Calculated properties

| crystal | symmetry | case | theory | remark | result | expt. |
|---|---|---|---|---|---|---|
| BaAg2GeSe4 | I-42m, no. 121 | - | mBEEF | - | volume 27.6 Å³ per atom | BaAg2GeSe4 (I222): volume 26.44 Å³/atom (diffraction) |
| Ga2Te5 (digallium pentatelluride) | I4/m, no. 87 | +3.38% shear deformation between [001] and [100] | AM05 | doubtful | hole eff. mass (directional harmonic avg.) 0.305 m₀ | - |
| 1T-titanium diselenide | - | - | r²SCAN+rVV10 | - | density of states within about 0.2 eV of the Fermi energy 0.225 states/eV per atom; mean carrier speed at the Fermi energy 3.196 10⁵ m/s; energy relative to the R-3m phase -4.65 meV atom⁻¹ | - |
| TiMo2Ru3 | P-6m2, no. 187 | - | r2SCAN | - | crystal density 10.26 g/cm³; average nearest-neighbour interatomic distance 2.692 Å; cell parameter a 2.796 Å; unit-cell edge length c 12.98 Å; mean bond length between the Ti site and its 12 nearest neighbours 2.738 Å | - |
| Cd3ZnTe4 | P-43m, no. 215 | - | PBEsol | - | volume 32.6 Å³ per atom | - |
| Pb (lead) | Im-3m, no. 229 | - | r2SCAN | - | volume 31.0 Å³ per atom | Pb (Fm-3m): volume 30.33 Å³/atom (diffraction) |
| hexagonal close-packed rubidium | - | - | vdW-DF | - | volume 76.9 Å³ per atom | Rb (Im-3m): volume 88.23 Å³/atom (77 K, diffraction) |
| W2AlC | P63/mmc, no. 194 | - | r2SCAN | - | second-order elastic constant C33 369.9 GPa; second-order elastic constant C44 144.5 GPa; Poisson's ratio (Hill) 0.297; longitudinal wave velocity of the polycrystalline aggregate 5.272 km/s; transverse sound velocity vt of the polycrystalline aggregate 2.832 km/s; Debye temperature from elastic constants 398.7 K | - |
| monoclinic carbon tetrabromide | - | P = 6 GPa | r²SCAN+rVV10 | - | me* 1.52 m₀ | - |
| VCdBr4 | C2/m | spins 120° spiral | LDA | - | maximum site-projected spin moment 2.750 μ_B; E − E(FM start) -14.22 meV per V atom | - |
| CCl2F3I | Cmce | +1.2% uniaxial strain along [001] | HSE06+D3(BJ) | - | theoretical lowest direct band-gap energy E_dir 3.297 eV; hole eff. mass (directional harmonic avg.) 1.345 m₀ | - |
| B3AlN3Sb | Pm, no. 6 | - | PET-MAD-S 1.6 (machine-learned potential) | - | incompressibility 62 GPa | - |
| AlB2-type chromium diboride | - | - | HSE06 | - | density of states within about 0.2 eV of the Fermi energy 0.172 states/eV per atom; spin polarization ratio near the Fermi energy 6.61 %; polycrystalline shear modulus in the Voigt-Reuss-Hill approximation 212.3 GPa; Hill Young's modulus EH 485.6 GPa; second-order elastic constant C11 637.8 GPa; second-order elastic constant C12 93.95 GPa | shear modulus 175 GPa (single crystal, 300 K, rectangular parallelepiped resonance), Young's modulus 540 GPa, C11 583.7 GPa (single crystal, 300 K, rectangular parallelepiped resonance), C12 117.3 GPa (single crystal, 300 K, rectangular parallelepiped resonance) |
| In6Te2S | C2/m, no. 12 | - | mBEEF | - | density of states within about 0.2 eV of the Fermi energy 0.300 states/eV per atom | - |
| SnPtO4 | Cmmm | +1.5% biaxial strain in the (100) plane | r2SCAN | - | strain energy Es 9.252 meV atom⁻¹; mean in-plane stress σ∥ (positive = tensile) 8.289 GPa | - |
| CaSb2O6 (calcium metaantimonate) | P4/mmm, no. 123 | - | PBEsol | - | density of states within about 0.2 eV of the Fermi energy 0.164 states/eV per atom | - |
| WS2 | P-6m2 | at 3 GPa | rev-vdW-DF2 | - | theoretical energy band gap 1.10 eV | WS2 (P-6m2): optical gap 2.0 eV (film, 1 layer, photoluminescence) |
| Hf4S | Pm-3m, no. 221 | - | LDA | - | density of states within about 0.2 eV of the Fermi energy 0.764 states/eV per atom | - |
| LaGaH4F2 | I4/mmm, no. 139 | using the LuGaH4F2 cell parameters | EV93 | - | me* 0.90 m₀ | - |
| Mo8Ni | I4/mmm, no. 139 | - | HSE06 | - | density of states within about 0.2 eV of the Fermi energy 0.609 states/eV per atom | - |
| C4H5N3Se | P-1, no. 2 | using the C4H5N3S cell parameters | LDA | - | me* 2.00 m₀ | - |
| Mg2SnBeSe4 | C2/m, no. 12 | - | PET-OMat-S+D3(BJ) (machine-learned potential) | - | heat of formation -0.73 eV per atom | - |
| IrPtNi2Al4 | I4mm, no. 107 | - | r2SCAN | - | cell parameter a 4.061 Å; unit-cell edge length c 12.60 Å; crystal density 9.793 g/cm³; average nearest-neighbour interatomic distance 2.535 Å | - |
| InGa3AlSb5 | Cm, no. 8 | +3% [1-100] uniaxial strain | LDA | - | strain energy Es 6.162 meV atom⁻¹; uniaxial normal stress (compression negative) 2.222 GPa | - |
| Mg2AgGaTe3Se | Cc, no. 9 | - | r2SCAN | - | hole eff. mass (directional harmonic avg.) 0.345 m₀; energy per atom referenced to the Cm-ordered phase with 67% unlike pairs 19.17 meV atom⁻¹ | - |
| Co3Mn2Al2Ni | P-4m2 | - | PBEsol+SOC | - | density of states within about 0.2 eV of the Fermi energy 0.452 states/eV per atom; maximum site-projected spin moment 2.851 μ_B; largest magnitude of the atomic orbital moment μL 0.032 μ_B | - |
| C4H12F2CuN20 | P4nc, no. 104 | - | rVV10 | - | second-order elastic constant C44 17.53 GPa; maximum site-projected spin moment 0.652 μ_B; Poisson's ratio (Hill) 0.268 | - |
| Ta5W2 | C2/m, no. 12 | biaxially strained by -1.5% in the (001) plane, cell otherwise fixed | SG4 | - | density of states within about 0.2 eV of the Fermi energy 0.892 states/eV per atom | - |
| In2Al4P3Sb3 | P3m1, no. 156 | biaxial ε∥ = -3%, (0001) plane | PBEsol | - | theoretical energy band gap 0.00 eV | - |
| ScTiN2 | P4/mmm, no. 123 | using the ScZrN2 cell parameters | PBEsol | - | density of states within about 0.2 eV of the Fermi energy 0.336 states/eV per atom; mean carrier speed at the Fermi energy 5.727 10⁵ m/s | - |
| Ti3Ru | Pm-3n, no. 223 | - | LDA | - | lowest ω_opt(Γ) (< 0 if imaginary) 70.70 cm⁻¹ | - |
| ScCu3O6 | Cmmm, no. 65 | -1.5% strain along the [010] axis, no transverse cell relaxation | PBEsol | - | density of states within about 0.2 eV of the Fermi energy 0.671 states/eV per atom; strain energy Es 2.658 meV atom⁻¹; uniaxial normal stress (compression negative) -5.137 GPa | - |